Calculated properties

When β-Si3N4 is calculated with PET-MAD-S 1.6 (machine-learned potential), the ΔE_f is -1.30 eV/atom. Experimentally, Si3N4 (P63/m) has a formation enthalpy of -828 kJ/mol (powder, 298.15 K, fluorine combustion calorimetry).
When GeSi5 [Imm2] (at 2 GPa) is calculated with GFN1-xTB (tight binding) (remark: without LO-TO splitting), the highest phonon wavenumber at q = 0 (without LO–TO splitting) is 459 cm⁻¹.
When NaTl3Li4S4 [P-43m] is calculated with GGA-PBE, the crystal density is 4.355 g/cm3, the average nearest-neighbour interatomic distance is 2.844 Å, the unit-cell edge length a is 6.709 Å and the average nearest-neighbor distance at the 4-coordinate Tl site is 2.975 Å.
When Pb3CdSe2Te2 [R3m] is calculated with GGA-PBEsol, the harmonic mean of the directional hole effective masses is 0.274 m_e.